Ni2V2N (P4/mmm) / r²SCAN / volume 11 Å³/atom
rhombohedral antimony, uniaxially strained by -1% along [11-20] / GGA-PBEsol / volume 29 Å³/atom; vs lab value: unstrained Sb (R-3m): volume 30.20 Å³/atom (diffraction)
SnMgO2 (P4mm) / r²SCAN+D3(BJ) / volume 17 Å³/atom
HfSi (Cmmm) / WC / volume 17 Å³/atom; vs lab value: HfSi (Pnma): volume 16.97 Å³/atom (diffraction)
IrNi3Si8 (R-3m) / MACE-MPA-0 (machine-learned potential) / volume 14 Å³/atom
27R-silicon carbide, uniaxially strained by -1.6% along [1-100] / EDIP (force field) / volume 10 Å³/atom; vs lab value: unstrained SiC (27-layer polytype, R3m): volume 10.34 Å³/atom (diffraction)
InBP2 (P-4m2) / GGA-PBE / volume 18 Å³/atom
Pd2As (Cmc21), (001)-plane biaxial strain: -1.5% / r²SCAN / volume 16 Å³/atom; vs lab value: unstrained Pd2As (Cmc21): volume 14.98 Å³/atom (diffraction)